Q: What does PBE give for PbNbO3 (space group Pm-3m)?
A: The E_f is -2.0 eV atom⁻¹.

Task: estimate the MS2 result for AgCuAl (space group P3m1).
Answer: ⟨vF⟩ 9.360 10⁵ m/s

Task: estimate the PBE0@PBE result for Na4ZrCO6 (space group C2).
Answer: computed electronic band gap 5.8 eV

Task: estimate the r2SCAN result for CuAu-ordered InGaSb2 (space group P-4m2).
Answer: volumetric mass density 5.560 g/cm3, average distance from each atom to its closest neighbor 2.718 Å, unit cell dimension a 4.480 Å, cell parameter along the c axis 6.370 Å and mean Sb-site bond distance (CN = 4) 2.750 Å

Task: estimate the LDA result for Al3PAs2 (space group I-4m2) (lattice fixed to that of Ga3PAs2).
Answer: shear modulus (VRH average) 42.91 GPa, Hill Young's modulus EH 110.6 GPa, C11 154.1 GPa, C12 40.04 GPa and C13 68.26 GPa

Task: estimate the PBEsol result for HfVO4 (space group R-3m) (lattice fixed to that of HfSnO4).
Answer: average distance from each atom to its closest neighbor 2.164 Å and mean V-site bond distance (CN = 8) 2.154 Å

Task: estimate the PBEsol result for ordered Si0.5Ge0.5 (space group P63/mmc).
Answer: density of states N(E) averaged over approximately EF ± 0.2 eV 0.366 states/eV per atom, shear modulus (VRH average) 28.65 GPa, Hill Young's modulus EH 77.04 GPa and E − E(Cm) 257.1 meV per atom

Task: estimate the MACE-MPA-0 (machine-learned potential) result for MnCo6Pt (space group P4/mmm) ((100)-plane biaxial strain: +1.5%).
Answer: total energy per atom referenced to zero strain 3.622 meV per atom and average in-plane normal stress (+ tensile, − compressive) 3.139 GPa

Task: estimate the PBE result for ordered Mg0.25Cd0.25Zn0.5O (space group Pm) ((001)-plane biaxial strain: +0.8%).
Answer: computed electronic band gap 0.7 eV

Task: estimate the PBEsol result for a two-dimensional crystal of MoS2 (-1.6% in-plane uniaxial strain perpendicular to the shortest lattice vector).
Answer: total energy per atom referenced to zero strain 3.243 meV per atom and uniaxial stress as force per unit width (positive for tension) -2.248 N/m

Q: What does PBEsol give for ordered Cd0.5Zn0.5HF (space group Cmmm) (under 15 GPa)?
A: The unit cell dimension a is 5.591 Å, the cell length b is 7.204 Å, the cell parameter along the c axis is 2.946 Å, the volumetric mass density is 6.096 g/cm3, the average distance from each atom to its closest neighbor is 1.815 Å and the min. F–1NN distance is 1.905 Å.

Task: estimate the PET-OMat-S (machine-learned potential) result for CsRbGeI6 (space group F-43m).
Answer: compression modulus 11 GPa

Task: estimate the PBE+D3(BJ) result for HfPt3Te8 (space group C2/m) (remark: without LO-TO splitting).
Answer: highest-frequency Γ mode without LO–TO splitting 173 1/cm

Q: What does r2SCAN+D3(BJ) give for ordered BeI1.25Br0.75 (space group P1) ((001)-plane biaxial strain: -1.5%)?
A: The unit cell dimension a is 6.818 Å, the cell length b is 6.840 Å, the cell parameter along the c axis is 8.428 Å, the volumetric mass density is 4.007 g/cm3, the average distance from each atom to its closest neighbor is 2.285 Å and the min. Br–1NN distance is 2.191 Å.

Task: estimate the PET-OMat-S (machine-learned potential) result for In2B2SbP3 (space group Fmm2).
Answer: E_f 0.1 eV atom⁻¹

Q: What does PET-OMat-S (machine-learned potential) give for ordered Ta0.5Nb0.5 (space group Pm-3m) (under 4 GPa)?
A: The volume per atom is 18 Å^3/atom.

Q: What does PBE+D3(BJ) give for WNbS4 (space group P-6m2) (+1% biaxial strain in the (0001) plane)?
A: The strain component in the direction normal to (0001) is -0.202 %.

Task: estimate the PBEsol result for CaNaO2 (space group P4/mmm).
Answer: unit cell dimension a 3.363 Å, cell parameter along the c axis 4.716 Å, volumetric mass density 2.959 g/cm3 and average distance from each atom to its closest neighbor 2.358 Å

Q: What does LDA give for La2MnTiO6 (space group Fm-3m)?
A: The density of states N(E) averaged over approximately EF ± 0.2 eV is 0.291 states/eV per atom, the near-EF spin polarization is -97.26 % and the max. atomic spin moment ms is 1.193 Bohr magnetons.

Q: What does PBEsol give for ordered PtGe0.5Si0.5 (space group Pmc21)?
A: The density of states N(E) averaged over approximately EF ± 0.2 eV is 0.248 states/eV per atom.

Q: What does PBE+U give for RbK2FeF5 (space group P4/mbm)?
A: The unit cell dimension a is 7.309 Å and the cell parameter along the c axis is 6.404 Å.

Q: What does PBEsol give for TaW (space group Cmme)?
A: The volume per atom is 17 Å^3/atom.

Task: estimate the PBEsol result for SrCu4As2 (space group R-3m) ((0001)-plane biaxial strain: -1%).
Answer: density of states N(E) averaged over approximately EF ± 0.2 eV 0.261 states/eV per atom, total energy per atom referenced to zero strain 2.483 meV per atom and average in-plane normal stress (+ tensile, − compressive) -2.273 GPa

Q: What does rev-vdW-DF2 give for ScGe2SbSe5 (space group P3m1)?
A: The volume per atom is 24 Å^3/atom.

Task: estimate the r2SCAN result for ZrGeSiN4 (space group Cm).
Answer: volume per atom 11 Å^3/atom

Task: estimate the r2SCAN result for ordered Hf0.5Zr0.5O2 (space group R-3m).
Answer: computed electronic band gap 3.9 eV

In the lab, AgNiO2 (2H hexagonal, charge-ordered sqrt3 x sqrt3 cell, P6322) shows an ordered moment of 1.522 μB (for Ni, 4 K, neutron powder diffraction).
Task: estimate the LDA result for AgNiO2 (space group Cmcm).
Answer: density of states N(E) averaged over approximately EF ± 0.4 eV 0.525 states/eV per atom and max. atomic spin moment ms 0.586 Bohr magnetons

Task: estimate the PBEsol result for Hf2AgIn (space group P4mm).
Answer: volume per atom 20 Å^3/atom

Task: estimate the PBE result for WMoC2 (space group Pmm2) (+2.25% shear strain between [100] and [010]).
Answer: density of states N(E) averaged over approximately EF ± 0.2 eV 0.187 states/eV per atom and ⟨vF⟩ 5.048 10⁵ m/s

When BeO (P63mc) is measured, the density is 3 g/cm³ (fiber).
Task: estimate the PBEsol result for zinc-blende BeO.
Answer: volumetric mass density 3.019 g/cm3, average distance from each atom to its closest neighbor 1.647 Å, unit cell dimension a 3.803 Å and mean O-site bond distance (CN = 4) 1.647 Å

Q: What does PBE+D3(BJ) give for ordered In0.5Ga0.5Se (space group P-6m2) (lattice fixed to that of InGaS2)?
A: The compression modulus is 57 GPa.

Task: estimate the Stillinger-Weber (force field) result for Cd2ZnS3 (space group I-4m2) (+2% uniaxial strain along [100]).
Answer: total energy per atom referenced to zero strain 3.050 meV per atom and longitudinal stress in uniaxial tension (+) or compression (−) 2.115 GPa